Computed values

## HfLi2O6W [#5], -1.6% uniaxial deformation along [001]
HSE06@PBE results
calculated direct gap E_g,dir: 5.261 eV

## Ag [#12], biaxial ε_∥ = -1.2%, (001) plane
EAM (force field) results
remark: doubtful
volume per atom: 17.0 Å3/atom
measured: unstrained Ag (Fm-3m): volume = 17.05 Å³/atom (293 K, diffraction)

## CdTe2Zn [#156], -3% strain along [11-20], no Poisson relaxation
rev-vdW-DF2 results
electron effective mass: 0.06 m0

## MoO6Te [#127]
DFT-PBEsol results
remark: doubtful: the gap is so narrow that the bands may be inverted
electron effective mass: 0.17 m0

## As2B5GaN4 [#156]
rev-vdW-DF2 results
volume per atom: 11.4 Å3/atom

## B2CrO6Pt [#148]
DFT-r2SCAN results
net spin moment: 0.00 μB/atom

## ScAlN2 [P-6m2], on the lattice of InAlN2
DFT-r2SCAN results
lowest zone-center optical phonon frequency (negative if imaginary): -299.6 cm⁻¹

## MoReS4, two-dimensional (2D) nanosheet
DFT-PBE results
a-axis lattice constant: 3.142 angstrom
unit-cell parameter b: 5.564 angstrom
mean distance to the closest neighbouring atom: 2.395 angstrom
out-of-plane distance between the outermost atoms: 3.267 angstrom
d_min(Mo–first shell): 2.407 angstrom
longest Mo bond length in the first coordination shell: 2.466 angstrom

## K3B2Nb3O12 [P31m], +1.6% biaxial strain in the (0001) plane
DFT-PBEsol results
strain component in the direction normal to (0001): -1.350 %

## Hf2O6PbSr [#225]
DFT-PBE results
electron effective mass: 0.37 m0

## Ag2TaSbO6 [R-3]
DFT-PBE results
ΔH_f: -1.46 eV per atom

## BiNaSeTe [#156]
HSE06@PBE results
calculated direct gap E_g,dir: 1.657 eV

## IInLiP [#160]
optB88-vdW results
electron effective mass: 0.42 m0

## HfNb2N3 [P-3m1]
DFT-PBE results
remark: doubtful: it includes the strain energy of another functional's geometry
ΔH_f: -1.23 eV per atom

## SnSiO4 [F-43m]
DFT-PBEsol results
remark: doubtful
direction-averaged hole mass m_h (harmonic mean): 2.468 m0

## Mg2LaPd9 [R-3m]
DFT-PBEsol results
volume per atom: 17.2 Å3/atom

## CoFe7 [#229], biaxial ε_∥ = +2%, (001) plane
EAM (force field) results
volume per atom: 11.8 Å3/atom

## Cd6SeTe5 [#10]
PET-OMAD-S (machine-learned potential) results
lowest zone-center optical phonon frequency (negative if imaginary): 23.88 cm⁻¹

## LiOTeY [#156]
LAK results
remark: doubtful: it includes the strain energy of another functional's geometry
ΔH_f: -2.04 eV per atom

## Pd3P2S8 [P-3m1], +3% uniaxial strain along [1-100], other dimensions held
rev-vdW-DF2 results
calculated energy band gap: 1.28 eV
measured: unstrained Pd3P2S8 (P-3m1): band gap = 2.2 eV

## Mn3NSn [#166], biaxial ε_∥ = +1.5%, (0001) plane
DFT-PBE results
strain component in the direction normal to (0001): -0.799 %

## IrMo5NbPt [#25]
DFT-PBE results
ΔH_f: -0.16 eV per atom

## K [Im-3m]
DFT (LDA) results
average DOS within approximately ±0.2 eV of the Fermi level: 0.720 states/eV per atom
average Fermi velocity: 8.152 10⁵ m/s

## Hf2Ta3V2C7 [R3m]
MACE-MPA-0 (machine-learned potential) results
VRH shear modulus G: 206.1 GPa
E_Hill: 508.1 GPa
c11: 583.3 GPa
c12: 171.2 GPa
c13: 195.9 GPa
c33: 555.4 GPa